Calculated properties

| compound | space group | theory | remark | volume per atom [Å³/atom] | experiment |
|---|---|---|---|---|---|
| AlIn2La6 | #189 | PET-MAD-S 1.6 (machine-learned potential) | - | 33 | - |
| CoMn3 | #123 | SevenNet-l3i5 (machine-learned potential) | doubtful: it relaxed to a cell whose proportions differ from the given one's by over 8% | 11 | - |
| W13Ta3 | #38 | DFT-PBEsol | - | 16 | - |
| PtRh8 | #139 | SevenNet-0 (machine-learned potential) | - | 14 | - |
| Hf2SiGeO8 | I-4m2 | revTPSS | - | 11 | - |
| Ni2Ta2GeSi | #26 | DFT-r2SCAN | - | 14 | - |
| Pd3RhSc4 | #123 | DFT-r2SCAN | - | 18 | - |
| Ta4Al5 | I4/mmm | r²SCAN+SOC | - | 16 | - |
| MgCa5Se6 | #189 | DFT-PBEsol | - | 30 | - |
| Ta2NbRu3GeSi2 | Amm2 | DFT-PBEsol | - | 15 | - |
| Bi2Se2Te | Cm | HSE06+D3 | - | 31 | Bi2Se2Te (R-3m): volume = 29.43 Å³/atom (diffraction) |
| AuPdCa2 | #225 | DFT-PBEsol | - | 22 | - |
| HgCaSrP2 | #36 | r²SCAN+D4 | - | 25 | - |
| GaIn8Mg6 | #148 | PET-MAD-S 1.6 (machine-learned potential) | - | 23 | - |
| Pd2Ni3Cu2 | #8 | EAM (force field) | - | 12 | - |
| InAg6Ga | P4/mmm | PET-MAD-S 1.6 (machine-learned potential) | - | 18 | - |
| ZnCaAs | #12 | DFT-PBEsol | - | 22 | - |
| CoTiSi4 | #166 | DFT-r2SCAN | - | 14 | - |
| Zr2HfSe4 | #1 | DFT-r2SCAN | - | 23 | - |
| KScSe2 | P-3m1 | DFT-PBEsol | - | 26 | - |
| MgCd2ZnO4 | C2/m | MACE-MPA-0 (machine-learned potential) | - | 12 | - |
| Ga3BP4 | #25 | DFT-PBEsol | - | 18 | - |
| DyNbO4 | C2/c | DFT-r2SCAN | - | 12 | - |
| BiLa3S2 | #164 | DFT-r2SCAN | - | 29 | - |
| Ir4Rh4Zn4AlIn3 | P-43m | DFT-PBEsol | - | 14 | - |
| Sn2GaNiAg2La3 | #38 | BEEF-vdW | - | 25 | - |
| Pd6Ti2HfZr3 | #65 | DFT-HSE06 | - | 18 | - |
| ordered Zr0.5Ti0.5Mn2 | #164 | DFT-PBEsol | - | 13 | - |
| BiCdTl3 | #11 | DFT-PBEsol | - | 28 | - |
| NiZr4Ge | #97 | DFT-PBEsol | - | 19 | - |
| ThOI2 | #160 | MACE-MPA-0+D3(BJ) (machine-learned potential) | - | 28 | - |
| ordered Sn0.5Ge0.5N | #46 | DFT-r2SCAN | - | 14 | - |